Fe5PtNi4 [Pmmm] by SCAN → density of states within about 0.4 eV of the Fermi level 0.621 states/eV per atom, spin polarisation near the Fermi level -53.14 %, largest spin moment on one atom 3.051 μB
tantalum(IV) sulfide, neutral S vacancy in a sheet, supercell of 36 atoms at an in-plane biaxial strain of +4% by WC (remark: doubtful) → net spin moment of the cell 0.029 μB
NiPdSi$_{2}$ [Pmn2$_{1}$, No. 31], (100) face, film thickness 5.1 Å by AM05 → density of states within about 0.2 eV of the Fermi level 0.378 states/eV per atom
zinc-blende SiGe [F-43m], (110) surface, 21.5 Å film, hydrogen-capped by PBEsol → surface energy relative to the bulk and H2 molecules 0.307 J/m²
In$_{2}$Ga$_{4}$P$_{5}$As [P1, No. 1], Hg dopant on an In site (next to 1 As and 3 P), 1 of 4 replaced by PBEsol → lattice constant a 3.888 Å, lattice constant b 6.577 Å, lattice constant c 10.51 Å, mean distance from the doped site to its 4 nearest neighbours 2.502 Å, change in volume per atom -0.679 %
CuPt-ordered InGaSb2 [R3m], (11-20) surface, 8.9 Å film by r2SCAN → surface energy 0.5 J/m²
Y3Au3Sb4 [I-43d], neutral Sb vacancy, 40-atom cell, from the pure elements by r2SCAN → defect formation energy 2.7 eV
RhSb3 [Im-3] by LDA → volume 24 Å³ per atom [measured: volume 24.59 Å³/atom (diffraction)]